Simulation summary

BaZn4Si3 (P4/mmm) by PBE → average volume per atom 19.3 Å³/atom
B2 IrAl (Pm-3m) by r2SCAN → average Fermi velocity 5.017 10⁵ m/s
Zn2Hg2SeTe3 (Pmm2) by Stillinger-Weber (force field) → lowest zone-center optical phonon frequency (negative if imaginary) 42.94 cm^-1
ErSmMn12As7 (P-6) by PBE → average volume per atom 14.7 Å³/atom
NiV2 (Fm-3m) by PET-OMat-S (machine-learned potential) (remark: without LO-TO splitting) → highest phonon wavenumber at q = 0 (without LO–TO splitting) 226 cm^-1
Ta2Nb5VN8 (P3m1), at 9 GPa by PBE → density of states within about 0.4 eV of the Fermi energy 0.380 states/eV per atom
GaAl5P6 (Pm) by LDA (remark: doubtful: it includes the strain energy of another functional's geometry) → heat of formation -0.57 eV atom⁻¹
HfZrN2 (P-6m2), +1.2% uniaxial strain along [0001] by PBE → lowest zone-center optical phonon frequency (negative if imaginary) 154.0 cm^-1
PbCdO2 (Cm), on the lattice of SnCdO2 by HSE06@PBE → computed Eg^dir 2.439 eV
cubic LaAlO3, +2% biaxial strain in the (111) plane by PBEsol → lowest zone-center optical phonon frequency (negative if imaginary) 113.1 cm^-1
AgCl (P63mc) by GFN1-xTB (tight binding) → average volume per atom 27.7 Å³/atom; vs expt.: AgCl (Fm-3m): volume = 21.33 Å³/atom (diffraction)
MnFe2Ni9 (P-3m1), +1.5% biaxial strain in the (0001) plane by MEAM (force field) → average volume per atom 11.5 Å³/atom
Hf9Mn8Ni3 (I4/m) by PBE → heat of formation -0.14 eV atom⁻¹
Y2AgGa (P4/mmm), at 1.5 GPa by PBEsol (remark: without LO-TO splitting) → highest phonon wavenumber at q = 0 (without LO–TO splitting) 163 cm^-1
AlNbO4 (P2_1/c) by PBEsol → heat of formation -2.68 eV atom⁻¹
TiSnS4 (Pc) by PBEsol → length of lattice vector a 5.940 Å, length of lattice vector b 6.305 Å, c-axis length 6.151 Å, density 4.295 g/cm3, mean nearest-neighbor separation 2.454 Å, conventional unit cell angle β 98.25 °
Ba2ZrTiO6 (P4/mmm) by r2SCAN → average volume per atom 13.8 Å³/atom
ZrTaCSi (R3m), on the lattice of TiTaCSi by r2SCAN → mean nearest-neighbor separation 2.285 Å, Zr-site bond length averaged over the 3 nearest neighbours 2.226 Å
hexagonal La2O3 (P-3m1) by PBE0 → computed band gap Eg 6.12 eV; vs expt.: band gap = 5.4 eV (single crystal, optical absorption edge)
Mo (Im-3m) by RPBE → density of states within about 0.2 eV of the Fermi energy 0.638 states/eV per atom, average Fermi velocity 7.710 10⁵ m/s, Hill-averaged shear modulus GH 119.3 GPa, Young's modulus E in the Hill approximation 310.0 GPa, elastic stiffness c11 455.4 GPa, elastic stiffness c12 157.9 GPa; vs expt.: shear modulus = 117 GPa (297 K), Young's modulus = 317 GPa (polycrystal, as-rolled), C11 = 462 GPa (single crystal, 300 K), C12 = 174 GPa (cubic, single crystal)
NiO (R-3m) by PBE → length of lattice vector a 2.972 Å, c-axis length 7.216 Å, density 6.741 g/cm3, mean nearest-neighbor separation 2.095 Å; vs expt.: a = 4.18 Å (NaCl type, rhombohedrally distorted), density = 6.79 g/cm³ (trigonal, 296 K, X-ray density)
LaYTa2O8 (C2) by PBE → conduction-band effective mass 1.39 mₑ
LaScAl2O6 (Imm2) by r2SCAN → average volume per atom 10.3 Å³/atom
Zn2Cd3S4Te (I-4m2) by PET-OMat-S (machine-learned potential) → heat of formation -0.63 eV atom⁻¹